Simulation summary

monoclinic Mo4 Se7 Te1 (space group Cm), -1% uniaxial strain along [001]; r2SCAN+D3(BJ); lattice constant a: 27.04 Å; lattice constant b: 3.338 Å; lattice constant c: 5.706 Å; density: 7.020 g/cm³; mean distance to the nearest neighbour: 2.535 Å; shortest distance from Te to its first shell of neighbours: 2.694 Å
cubic Au1 Li3 (space group Fm-3m); DFT (PBEsol) (remark: doubtful); lattice constant a: 6.211 Å; mean distance to the nearest neighbour: 2.689 Å [experimental value: a = 6.302 Å (Fe3Al type (D0_3))]
NdMo6Se8 (space group R-3); DFT (PBEsol); lattice constant a: 9.348 Å; lattice constant c: 11.93 Å; density: 7.461 g/cm³; mean distance to the nearest neighbour: 2.546 Å [experimental value: a = 9.47, c = 11.93 Å (rhombohedral, hexagonal axes)]
rhombohedral In1 Ni2 O6 Sb1 (space group R3), -1% biaxial strain in the (0001) plane; DFT (PBEsol); lattice constant a: 5.151 Å; lattice constant c: 14.14 Å; density: 6.901 g/cm³; mean distance to the nearest neighbour: 2.009 Å; shortest distance from O to its first shell of neighbours: 1.994 Å; longest distance from O to its first shell of neighbours: 2.260 Å [experimental value: unstrained In1 Ni2 O6 Sb1 (trigonal corundum-related Ni3TeO6 type, R3): a = 5.217, c = 14.017 Å (295 K, hexagonal setting, X-ray powder diffraction)]
monoclinic C2 Hf5 N3 (space group C2/m), -3% biaxial strain in the (001) plane; DFT (PBE); lattice constant a: 10.43 Å; lattice constant b: 3.145 Å; lattice constant c: 8.016 Å; density: 13.84 g/cm³; mean distance to the nearest neighbour: 2.231 Å; shortest distance from C to its first shell of neighbours: 2.224 Å
orthorhombic Ga1 Gd1 (space group Cmcm), +0.5% biaxial strain in the (001) plane; DFT (PBEsol); lattice constant a: 4.280 Å; lattice constant b: 10.96 Å; lattice constant c: 4.068 Å; density: 7.903 g/cm³; mean distance to the nearest neighbour: 2.815 Å; shortest distance from Gd to its first shell of neighbours: 3.048 Å [experimental value: Ga1 Gd1 (Cmcm): a = 4.339, b = 11.01, c = 4.106 Å (on the paper's own axes)]
orthorhombic Ag1 Mo1 (space group Cmmm), -1% uniaxial strain along [001]; DFT (PBE); lattice constant a: 3.399 Å; lattice constant b: 4.111 Å; lattice constant c: 4.695 Å; density: 10.32 g/cm³; mean distance to the nearest neighbour: 2.667 Å; shortest distance from Mo to its first shell of neighbours: 2.667 Å
orthorhombic Co5 Fe5 V2 Y1 (space group Imm2); DFT (PBE); lattice constant a: 4.642 Å; lattice constant b: 8.383 Å; lattice constant c: 8.407 Å
rhombohedral Bi2 Ga1 O6 Sc1 (space group R-3); DFT (PBEsol); lattice constant a: 5.674 Å; lattice constant c: 13.56 Å; density: 8.283 g/cm³; mean distance to the nearest neighbour: 2.082 Å; shortest distance from O to its first shell of neighbours: 1.990 Å; longest distance from O to its first shell of neighbours: 2.102 Å
trigonal Cd1 O2 Zn1 (space group P3m1), -2% uniaxial strain along [0001]; DFT (PBEsol); lattice constant a: 3.413 Å; lattice constant c: 11.03 Å; density: 6.262 g/cm³; mean distance to the nearest neighbour: 2.037 Å; shortest distance from O to its first shell of neighbours: 1.941 Å; longest distance from O to its first shell of neighbours: 2.201 Å
monoclinic Mo1 N3 Nb1 Zr1 (space group P21/m); DFT (PBEsol); lattice constant a: 5.133 Å; lattice constant b: 5.523 Å; lattice constant c: 5.156 Å; density: 8.429 g/cm³; mean distance to the nearest neighbour: 2.174 Å; β of the conventional cell: 119.7 °
rhombohedral Ga2 In1 O6 Sc1 (space group R3); DFT (PBEsol); lattice constant a: 5.192 Å; lattice constant c: 14.04 Å; density: 6.008 g/cm³; mean distance to the nearest neighbour: 1.977 Å
rhombohedral Ge1 Sn1 Te2 (space group R-3m); DFT (PBEsol); lattice constant a: 4.305 Å; lattice constant c: 21.19 Å; density: 6.540 g/cm³; mean distance to the nearest neighbour: 3.013 Å; shortest distance from Sn to its first shell of neighbours: 3.127 Å; longest distance from Sn to its first shell of neighbours: 3.127 Å
monoclinic Cd1 Mg2 Se8 Sn5 (space group Pm), +1.6% biaxial strain in the (001) plane; rev-vdW-DF2; lattice constant a: 10.14 Å; lattice constant b: 4.202 Å; lattice constant c: 11.23 Å; density: 5.079 g/cm³; mean distance to the nearest neighbour: 2.698 Å; shortest distance from Cd to its first shell of neighbours: 2.602 Å
hexagonal B2 La1 (space group P6/mmm); DFT (PBEsol); lattice constant a: 3.294 Å; lattice constant c: 4.261 Å; density: 6.657 g/cm³; mean distance to the nearest neighbour: 2.220 Å; shortest distance from B to its first shell of neighbours: 1.902 Å; longest distance from B to its first shell of neighbours: 1.902 Å
Ta2O5 (space group Cmmm), +2% biaxial strain in the (100) plane; DFT (PBE); lattice constant a: 3.819 Å; lattice constant b: 13.41 Å; lattice constant c: 3.969 Å; density: 7.220 g/cm³; mean distance to the nearest neighbour: 1.963 Å; shortest distance from O to its first shell of neighbours: 1.927 Å [experimental value: unstrained Ta2O5 (phase not stated): density = 8.2 g/cm³ (given as specific gravity)]
trigonal Mg1 O2 Zn1 (space group P3m1), -1.6% uniaxial strain along [11-20]; DFT (PBE); lattice constant a: 3.302 Å; lattice constant c: 5.233 Å; density: 4.135 g/cm³; mean distance to the nearest neighbour: 1.991 Å; shortest distance from O to its first shell of neighbours: 1.979 Å; longest distance from O to its first shell of neighbours: 2.007 Å
SrCd (space group Pm-3m); DFT (PBEsol); lattice constant a: 3.979 Å; density: 5.273 g/cm³; mean distance to the nearest neighbour: 3.446 Å [experimental value: a = 4.011 Å (CsCl type)]
Nb2WRuO8 (space group Cmm2), -1% biaxial strain in the (001) plane; DFT (PBE); lattice constant a: 6.834 Å; lattice constant b: 6.887 Å; lattice constant c: 5.809 Å; density: 7.273 g/cm³; mean distance to the nearest neighbour: 1.988 Å; shortest distance from Ru to its first shell of neighbours: 1.968 Å
monoclinic Al1 As2 I2 V1 (space group Cm); PBE+D3(BJ); lattice constant a: 15.08 Å; lattice constant b: 3.692 Å; lattice constant c: 6.028 Å; density: 5.126 g/cm³; mean distance to the nearest neighbour: 2.559 Å; β of the conventional cell: 111.6 °
trigonal Cd1 Mg1 S1 Se1 (space group P3m1), +1% biaxial strain in the (11-20) plane; DFT (PBE); lattice constant a: 4.236 Å; lattice constant c: 13.83 Å; density: 3.869 g/cm³; mean distance to the nearest neighbour: 2.570 Å; shortest distance from Cd to its first shell of neighbours: 2.574 Å; longest distance from Cd to its first shell of neighbours: 2.643 Å
hexagonal Mo1 Te4 Ti1 (space group P-6m2), +2.4% biaxial strain in the (0001) plane; rVV10; lattice constant a: 3.788 Å; lattice constant c: 13.75 Å; density: 6.361 g/cm³; mean distance to the nearest neighbour: 2.816 Å; shortest distance from Te to its first shell of neighbours: 2.809 Å; longest distance from Te to its first shell of neighbours: 2.823 Å
rhombohedral elemental antimony (space group R-3m), at 0.5 GPa; DFT (PBEsol); lattice constant a: 4.317 Å; lattice constant c: 10.99 Å; density: 6.843 g/cm³; mean distance to the nearest neighbour: 2.927 Å; shortest distance from Sb to its first shell of neighbours: 2.927 Å; longest distance from Sb to its first shell of neighbours: 3.276 Å [experimental value: Sb (A7, alpha-arsenic type, R-3m) at ambient pressure: a = 4.3, c = 11.252 Å; Sb (trigonal, R-3m) at ambient pressure: density = 6.62 g/cm³ (293 K)]
monoclinic C1 Ni2 S2 Te1 (space group P21), -0.5% biaxial strain in the (001) plane; DFT (PBE); lattice constant a: 5.323 Å; lattice constant b: 5.911 Å; lattice constant c: 6.045 Å; density: 5.623 g/cm³; mean distance to the nearest neighbour: 2.022 Å; shortest distance from C to its first shell of neighbours: 1.711 Å